Simulation summary

Measurements on unstrained AlF3 (R-3c) find a volume of 10.90 Å³/atom (diffraction). Calculations on α-aluminum trifluoride (biaxially strained by +2% in the (0001) plane) with DFT (PBEsol) yield a mean atomic volume of 11.6 Å^3/atom.